Computed values

Experimentally, SiC (F-43m) has a volume of 10.35 Å³/atom (diffraction). At the LDA level, 3C-SiC (space group F-43m) shows a volume of 10 Å³/atom.
According to r2SCAN, Au2ZnO4 (space group I41/amd) has a lowest optical phonon at the zone centre (negative if imaginary) of 54.93 cm⁻¹.
According to PBEsol, monoclinic Ge₂Si₃ (space group C2/m) (-2.4% biaxial strain in the (001) plane) has a longest distance from Si to its first shell of neighbours of 2.393 Å and a strain normal to the (001) plane of 1.768 %.
At the PET-OMat-S (machine-learned potential) level, hexagonal InAlTe₃ (space group P6₃/mmc) (remark: without LO-TO splitting) shows a highest zone-center phonon of 289 cm-1.
At the PBE level, a two-dimensional (2D) nanosheet of SnSiF₈ shows a mean distance to the nearest neighbour of 1.768 Å, a height between the outermost atoms of 3.782 Å, a lattice constant a of 5.496 Å and a mean distance from the Si site to its 6 nearest neighbours of 1.732 Å.
In experiments on Ti (P63/mmc), the bulk modulus is 114 GPa (hcp alpha phase, compression experiment). At the GFN1-xTB (tight binding) level, hexagonal close-packed Ti shows a bulk modulus of 153 GPa.
According to PBE0, Sn2SSe (space group R-3m) (on the lattice of Pb2SSe) (remark: doubtful: the step to a band edge, which was taken from another method's bands, may not hold here) has a computed band gap of 0.0 eV.
At the r2SCAN level, tetragonal YAlO₃ (space group I4/mcm) shows a computed band gap of 4.2 eV.
At the MACE-MPA-0 (machine-learned potential) level, HfTiGe2O8 (space group Pm) (+1.6% uniaxial strain along [010]) (remark: doubtful) shows an energy relative to the unstrained cell of 1.713 meV/atom and a uniaxial stress, positive in tension of 1.970 GPa.
At the HSE06@PBE level, AlOCl (space group Pmmn) (+2% uniaxial strain along [100], other dimensions held) shows a computed band gap of 7.1 eV.
According to PBE, tetragonal Cs₂RbF₃ (space group I4/mmm) has a static dielectric constant of 11.
At the PBE level, a two-dimensional (2D) nanosheet of MnI₂ shows an electron affinity of 4.3 eV.
At the B3LYP level, orthorhombic Ge₃Si₅ (space group Pmm2) shows a computed smallest direct gap of 1.850 eV.
Experiment gives ZnS (phase not stated) a refractive index of 2.356 (298 K). Experiment gives ZnS (wurtzite, P63mc) a size of the birefringence of 0.02. Experiment gives ZnS (zincblende, F-43m) an electronic permittivity of 5.14. According to PBE, 2H-ZnS (started as wurtzite) has a lowest optical phonon at the zone centre (negative if imaginary) of 67.00 cm⁻¹, a mean electronic relative permittivity of 5.845, a long-wavelength refractive index (mean over directions) of 2.418 and a birefringence (extraordinary less ordinary index) of 0.023.
Measurements on CsPbI3 (Pnma) find a volume of 47.46 Å³/atom (295 K, diffraction). At the PBE+D3 level, cubic perovskite CsPbI₃ shows a volume of 51 Å³/atom.
At the revPBE level, orthorhombic InB₅As₆ (space group Amm2) shows a density of states within about 0.4 eV of the Fermi level of 0.092 states/eV per atom.
At the SCAN level, monoclinic InAlS₃ (space group Cm) shows a formation energy of -1.0 eV/atom.
According to optB88-vdW, Sn4S2SeTe (space group C2/m) (+1% biaxial strain in the (100) plane, other dimensions held) has an energy relative to the unstrained cell of 1.834 meV/atom and a mean in-plane stress, positive in tension of 1.085 GPa.
At the MACE-MPA-0 (machine-learned potential) level, tetragonal ScCd₄ (space group I4/m) shows a shear modulus (Hill average) of 8.66 GPa, a Young's modulus (Hill average) of 24.54 GPa, an elastic constant C11 of 63.80 GPa, an elastic constant C12 of 35.85 GPa, an elastic constant C13 of 41.96 GPa and an elastic constant C33 of 75.22 GPa.
Measurements on TiO2 (TiO2 (B), C2/m) find a band gap of 3.0 eV (n-type). At the HSE03 level, TiO₂-B (+3% biaxial strain in the (001) plane) shows a computed band gap of 4.0 eV.
At the r2SCAN level, InF3 (space group Pm-3m) (-3.6% biaxial strain in the (001) plane) shows an electron effective mass of 0.44 m_e.
According to PBE, monoclinic Ir₂PtPdSi₄ (space group Pm) has a density of states within about 0.2 eV of the Fermi level of 0.144 states/eV per atom.
At the rigid-ion Morse (force field) level, MgZn7O8 (space group C2/m) (-1% biaxial strain in the (001) plane) shows an energy relative to the unstrained cell of 2.165 meV/atom and a mean in-plane stress, positive in tension of -3.900 GPa.
At the PBE level, tetragonal CeRu₂Si₂ (space group I4/mmm) (-3% uniaxial strain along [100]) shows a largest spin moment on one atom of 0.305 μB.